Calculated properties

compound, symmetry, functional, result, experiment
SbSiTe3, R-3, DFT (r2SCAN), theoretical direct band gap 0.92 eV, "band gap 0.6 eV (powder, optical absorption edge)"
Y3TaO7, C222_1, hybrid DFT (HSE06), theoretical direct band gap 5.43 eV; theoretical E_gap with SO coupling 5.13 eV, -
La2Zr2O7 pyrochlore, -, hybrid DFT (HSE06), theoretical direct band gap 5.60 eV; theoretical E_gap with SO coupling 5.58 eV, -
MgZr4O9, C2/m, hybrid DFT (HSE06), theoretical direct band gap 5.37 eV; theoretical E_gap with SO coupling 5.31 eV, -
triclinic ZnMoO4, -, hybrid DFT (HSE06), theoretical direct band gap 5.17 eV; theoretical E_gap with SO coupling 5.10 eV, "optical gap 3.96 eV (roughly, as the cut-off of a 2 mm thickness, at an unstated temperature, by optical transmission, on a single crystal)"
ZnAlAsSe, R3m, hybrid DFT (HSE06), theoretical direct band gap 2.42 eV; theoretical E_gap with SO coupling 2.31 eV, -
Zn2GeS4, I-4, hybrid DFT (HSE06), theoretical direct band gap 3.11 eV; theoretical E_gap with SO coupling 3.08 eV, -
Cs2Mg3H8, C2/m, hybrid DFT (HSE06), theoretical direct band gap 4.08 eV; theoretical E_gap with SO coupling 3.75 eV, -